Computed values

- diamond (carbon), -1% biaxial strain in the (111) plane: AIREBO (force field) volume 5.5 Å³/atom; vs measured: unstrained C (Fd-3m): volume 5.67 Å³/atom (diffraction)
- PbGeSi4N8 (F-43m): PET-MAD-S 1.6+D3(BJ) (machine-learned potential) volume 9.4 Å³/atom
- ilmenite-type magnesium metagermanate, at 2.5 GPa: MACE-MPA-0 (machine-learned potential) volume 9.9 Å³/atom; vs measured: MgGeO3 (R-3) at ambient pressure: volume 9.67 Å³/atom (diffraction)
- 1T-palladium diselenide: rVV10 volume 21.1 Å³/atom; vs measured: PdSe2 (Pbca): volume 21.20 Å³/atom (diffraction)
- zinc-blende titanium monocarbide: LDA volume 12.6 Å³/atom; vs measured: TiC (Fm-3m): volume 10.13 Å³/atom (diffraction)
- Zr2NbO6 (Immm): SevenNet-0 (machine-learned potential) volume 11.1 Å³/atom
- Ta2NbPS10 (Pmm2), at 1.5 GPa: PBEsol (remark: doubtful: the cells may differ in a second way, such as a distortion that only some of them made, so their differences needn't come from the stated change) volume 20.9 Å³/atom
- zinc germanium nitride (ZnGeN2) (P3m1), +1.5% biaxial strain in the (0001) plane: PBEsol volume 11.8 Å³/atom; vs measured: unstrained ZnGeN2 (Pna21): volume 11.40 Å³/atom (diffraction)